r²SCAN gives Cs2ThAu2Te4 (No. 12) (remark: doubtful) a mean electronic relative permittivity of 6.286 and a long-wavelength refractive index (mean over directions) of 2.507.
HSE06 gives HfZrRh4 (No. 216) a density of states within about 0.2 eV of the Fermi level of 0.816 states/eV per atom.
mBJ gives LiBa2AgSb2 (No. 187) a hole mass (harmonic mean over directions) of 0.164 m_e.
SOGGA predicts that MnCoNi10 (No. 12) has an energy of formation of -0.03 eV/atom.
B3LYP gives Ca3Sb2 (P-3m1) a calculated band gap of 1.38 eV.
SCAN+rVV10 gives Sr2CuO4 (No. 139) a density of states within about 0.2 eV of the Fermi level of 0.364 states/eV per atom.
BLYP+D3(BJ)-ATM predicts that Li2ZnSiTe4 (I-42m) has a lowest optical phonon at the zone centre (negative if imaginary) of 47.71 cm⁻¹.
HSE06 gives Cs2SrSn2Se2S2 (C2/m) a highest zone-centre vibration of the computed cell of 286.6 cm⁻¹.
HSE06 gives C15 TaV2 (Fd-3m) (remark: doubtful: it includes the strain energy of another functional's geometry) an energy of formation of -0.17 eV/atom.
MS-PBEl predicts that C54 titanium digermanide ((100) biaxial strain, ε = +1%) has a volume of 16.1 Å³/atom. Measurements on unstrained TiGe2 (Fddd) find a volume of 15.97 Å³/atom (diffraction).
PBEsol+D3(BJ) predicts that SrMg6Ga2 (P4/mmm) has a volume of 22.1 Å³/atom.
SevenNet-0 (machine-learned potential) gives SrCuAsF (P4/nmm) (+3.38% shear strain between [100] and [001]) a lowest optical phonon at the zone centre (negative if imaginary) of 57.00 cm⁻¹.
N12 gives PbSn2Se3 (P-3m1) a calculated band gap of 0.00 eV.
r²SCAN predicts that BaNiS3 (No. 194) has a density of states within about 0.2 eV of the Fermi level of 0.158 states/eV per atom.
HSE06 gives Ca2LaGaN (No. 123) a volume of 24.1 Å³/atom.
r²SCAN gives Mg2AlBiO6 (R3) a lattice constant a of 5.160 Å, a lattice constant c of 13.78 Å, a density of 5.968 g/cm³ and a mean distance to the nearest neighbour of 1.969 Å.